Simulation summary

1. TaVO5 in Pm: GW (G0W0@PBE) computed band gap 2.06 eV
2. La8Te in P-62m, +3% biaxial strain in the (11-20) plane: rev-vdW-DF2 computed band gap 0.00 eV
3. ordered AlTe0.5Se0.5 in R3m: DFT-HSE06 computed band gap 1.62 eV
4. α-germanium(IV) nitride, -0.8% biaxial strain in the (0001) plane: HSE06@PBE computed band gap 3.86 eV
5. SnGeSeTe in R3m, +3% biaxial strain in the (0001) plane: B3LYP (remark: doubtful: the step to a band edge, which was taken from another method's bands, may not hold here) computed band gap 0.82 eV
6. CdSc2Te4 in I-4: HSEsol computed band gap 2.23 eV
7. LaRu4P12 in Im-3: DFT (LDA) computed band gap 0.00 eV [expt.: band gap 0 eV (a metal, no gap)]
8. SbGaSe2Te in P3m1: PBEsol+D3(BJ) computed band gap 0.00 eV
9. LiAuCl2 in R-3m, at 9 GPa: HSE06+SOC computed band gap 2.05 eV
10. PbBrI in R3m, +1.2% biaxial strain in the (0001) plane: HSE06@PBE computed band gap 3.09 eV
11. Ag5AuSn2 in Pm: WC computed band gap 0.00 eV
12. TaNb2Ru3 in P4/mmm, -1.2% biaxial strain in the (100) plane: DFT-r2SCAN computed band gap 0.00 eV
13. bismuth triselenide in Pnma, -4.5% biaxial strain in the (010) plane, other dimensions held: PBE+D3(BJ) computed band gap 0.62 eV [expt.: unstrained Bi2Se3 (tetradymite, R-3m): band gap 0.27 eV (298 K)]
14. MgZn3S3Te in P3m1, +3% uniaxial strain along [11-20]: LAK computed band gap 0.99 eV
15. KBiZr2O6 in P4/mmm: AM05 computed band gap 2.08 eV
16. wurtzite gallium(III) arsenide in P63mc: PBE0@PBE computed band gap 1.87 eV [expt.: GaAs (phase not stated): band gap 1.42 eV (298 K, direct, intrinsic)]
17. WSeTe in R3m: DFT (LDA) computed band gap 0.76 eV
18. ZnSn3O4 in P4mm: DFT (LDA) computed band gap 1.02 eV
19. LiGaS2 in P-3m1: GW (G0W0@PBE) computed band gap 2.46 eV [expt.: LiGaS2 (orthorhombic Pna21): band gap 4.15 eV (single crystal, optical absorption)]
20. tetratin triphosphide in R-3m, -0.75% uniaxial strain along [11-20]: rev-vdW-DF2 computed band gap 0.00 eV
21. ordered Cd0.25Hg0.25Zn0.5S in P3m1, +1% biaxial strain in the (10-10) plane: HSE06@PBE computed band gap 1.71 eV
22. ordered Ga0.5Al1.5O3 in R3: HSE06@PBE computed band gap 6.37 eV [expt.: Ga0.5Al1.5O3 (alloy, R-3c): band gap 7.88 eV (film, XPS energy-loss onset)]
23. L12 MnPt3 in Pm-3m, spins ferromagnetic: optB88-vdW computed band gap 0.00 eV
24. Sn5SeTe4 in R-3m: DFT-PBE computed band gap 0.00 eV
25. Li2ZnSnSe4 in I-4, +1% biaxial strain in the (001) plane: DFT-PBE computed band gap 1.48 eV [expt.: unstrained Li2ZnSnSe4 (monoclinic, Pc): band gap 1.87 eV]
26. Y2Sc3N5 in R-3m: vdW-DF-C09 computed band gap 0.00 eV
27. MnTi2O4 spinel, +0.5% uniaxial strain along [110]: BLYP computed band gap 0.00 eV
28. SnMoS4 in P-6m2, on the lattice of SnMoSe4: DFT-HSE06 computed band gap 0.00 eV
29. Ti2Nb3N5 in R-3m, +1% biaxial strain in the (11-20) plane: AM05 computed band gap 0.00 eV
30. cubic calcium fluoride: GW (G0W0@PBE) computed band gap 10.53 eV [expt.: band gap 11.8 eV]
31. elpasolite Cs2KGaF6: DFT-HSE06 computed band gap 8.17 eV
32. Al3NSb2 in P3m1, -3.6% biaxial strain in the (0001) plane: PBEsol+D3(BJ) computed band gap 0.00 eV